Calculated properties

Within r2SCAN, PrCu2Si [Cmcm] is found to have a density of 6.77 g/cm³, an energy above competing phases of 47 meV/atom and a states at Fermi level of 0.46 per eV per atom. Within r²SCAN+rVV10, Ba2 S4 Sn1 [P21/c] is found to have a volume of 28.7 Å³ per atom. In the lab, Ba2 S4 Sn1 (Pna21) shows a volume of 29.54 Å³/atom (diffraction). The (001) surface plane of Au2 Nb1 Ta2 [I4/mmm] was studied in the study of adsorption in HSE06+D4 (starting from r²SCAN's structures), where its adsorption energy of H by HSE06+D4 equals -0.43 eV, its adsorption energy of CH3 by HSE06+D4 equals 0.81 eV and its adsorption energy of H less that of CH3 by HSE06+D4 equals -1.24 eV. Within r2SCAN, Ti4RuAg [P4/mmm] is found to have a density of 6.84 g/cm³, an energy above competing phases of 15 meV/atom, a cohesive energy of 4.94 eV/atom and a states at Fermi level of 0.47 per eV per atom. Within HSEsol, As1 O3 Sc1 [R3m] is found to have a calculated band gap of 5.63 eV. Within HSE06, Nb4 O15 Sr5 [P-3m1] is found to have a calculated band gap of 4.04 eV. As measured, Nb4 O15 Sr5 (P-3c1) has a band gap of 4.04 eV (powder, diffuse reflectance onset). Within r²SCAN+rVV10, Ag16 Hg7 Se32 Sn8 W1 [P1] is found to have a magnetic moment of 0.00 μB per atom. An interstitial He atom in Ga2 N1 Ti3 [P4132] was studied in r2SCAN, where its binding energy of one added He atom equals -3.51 eV, its volume that one added He atom takes up equals 7.2 Å³ and its change of the cell's net moment with one He atom added equals 0.00 μB. The (10-12) surface plane of NiAs-type VP was studied in r²SCAN+rVV10, where its surface energy equals 2.09 J/m². Within r²SCAN+rVV10, the (12-32) surface of Cs4BaI6 [R-3c] is found to have a surface energy of 0.21 J/m². Within r2SCAN, P-Ti3AlC is found to have an elongation of the equilibrium shape of 1, a flatness of the equilibrium shape of 1, a share of the equilibrium shape on its main form of face of 65 %, a mean surface energy of the equilibrium shape of 2.272 J/m², a formation energy of a 5 nm particle of -0.397 eV per atom and a sphericity of the equilibrium shape of 0.92. Within r²SCANh, Ba5 Bi2 O2 [Pnma] is found to have a calculated least direct gap of 1.65 eV, a calculated band gap with spin-orbit coupling of 1.16 eV, a density of 5.83 g/cm³ and an energy above competing phases of 30 meV/atom.